Calculated properties

Within PBE, the (001) surface of Cr [Im-3m] (10.0 Å film) (remark: doubtful) is found to have a DOS within ~0.2 eV of E$_{F}$ of 1.310 states/eV per atom.

Within PBEsol, a neutral Al-on-Ge antisite in SrAlGe [#187] (24 atoms per supercell) is found to have a DOS within ~0.4 eV of E$_{F}$ of 0.385 states/eV per atom.

Cs$_{3}$HF$_{2}$ [#71] was studied in SevenNet-l3i5 (machine-learned potential), where its formation energy from the elements equals -1.81 eV per atom.

Within PBEsol, a neutral Co-on-Ni antisite in CoNiSi$_{4}$ [#123] (24-atom cell, chemical potentials of the pure elements) is found to have a formation energy E$_{f}$ of -0.27 eV.

Within PBEsol, a (100)-oriented surface of Cs$_{5}$Sr$_{2}$BiSb$_{2}$ [#107] (12.0 Å thin film) is found to have an ionization energy of 2.17 eV.

Within PW91, a (010)-oriented surface of ordered W$_{0.5}$Mo$_{0.5}$ [#65] (9.0 Å thin film) (remark: doubtful) is found to have a DOS within ~0.2 eV of E$_{F}$ of 0.914 states/eV per atom.

Within r2SCAN, a neutral P-on-Ga antisite in Ga2AlPAs2 [Imm2] (30-atom cell, from the pure elements) (remark: doubtful: it includes the strain energy of another functional's geometry) is found to have a formation energy E$_{f}$ of 2.88 eV.

A (110)-oriented surface of ordered Zr$_{0.5}$Ti$_{0.5}$GeSi [#22] (4.3 Å thin film) was studied in LDA (remark: doubtful: it includes the strain energy of another functional's geometry), where its specific surface energy equals 1.51 J m-2.

Within PBE, a (010)-oriented surface of HfWO$_{4}$ [#65] (3.5 Å thin film) is found to have a workfunction of 4.71 eV.

Within PBE, a nanosheet of ordered W$_{0.5}$Mo$_{0.5}$SeTe [#31] (layer count 2) (remark: doubtful) is found to have a workfunction of 4.36 eV.

A (110)-oriented surface of MgCuSn [#216] (4.4 Å thin film) was studied in LDA (remark: doubtful: it includes the strain energy of another functional's geometry), where its specific surface energy equals 1.03 J m-2.

Within PBE, PdAg$_{3}$ [#139] is found to have an average volume per atom of 17.1 Å3/atom.

Within LDA, a (11$\bar{2}$0)-oriented surface of HfMoCN [#156] (5.9 Å thin film) is found to have a DOS within ~0.2 eV of E$_{F}$ of 0.581 states/eV per atom.

Within r2SCAN, a sheet of CrPt3Se8 (remark: not the ground state) is found to have a workfunction of 5.96 eV.

Within SevenNet-0 (machine-learned potential), a neutral Rb vacancy in vacancy-ordered double perovskite Rb2SnCl6 [Fm-3m] (36-atom cell, from the pure elements) is found to have a formation energy E$_{f}$ of 3.78 eV.

Measurements on FeP2 (Pnnm) find a formation enthalpy of -46 kcal/mol (298 K). zuktamrurite (iron diphosphide) was studied in PET-OMat-S (machine-learned potential), where its formation energy from the elements equals -0.57 eV per atom.

A (11$\bar{2}$0)-oriented surface of ordered Hg$_{0.5}$Zn$_{0.5}$S [#160] (5.9 Å thin film) was studied in HSE06@PBE, where its theoretical bandgap equals 2.54 eV.

A nanosheet of Al$_{3}$BN$_{4}$ was studied in HSE06@PBE, where its electron affinity (EA) equals 2.07 eV.

Experiment gives Ca2N (R-3m) a work function of 3.5 eV (photoemission). The (11-20) surface of Ca2N [R-3m] (8.9 Å film) was studied in r2SCAN, where its workfunction equals 2.27 eV.

Measurements on TiN (Fm-3m) find a formation enthalpy of -80.5 kcal/mol (face-centred cubic). rocksalt titanium nitride was studied in WC (remark: doubtful: it includes the strain energy of another functional's geometry), where its formation energy from the elements equals -1.94 eV per atom.

Within WC, a (11$\bar{2}$0)-oriented surface of ordered AlP$_{0.5}$Sb$_{0.5}$ [#160] (8.2 Å thin film) is found to have an electron affinity (EA) of 4.16 eV.

Within PBEsol, Ti$_{2}$AuCu [#99] is found to have an average volume per atom of 15.1 Å3/atom.

O incorporated on the N sublattice (site 2 of 2) in β-silicon nitride (1-in-24 replacement) was studied in LAK (remark: doubtful: it includes the strain energy of another functional's geometry), where its ΔE$_{sub}$ equals 1.87 eV.

The (010) surface of Na2LiRh3O6 [C2/m] (14.1 Å film) was studied in r²SCAN+D3(BJ)-ATM, where its electron affinity (EA) equals 3.44 eV.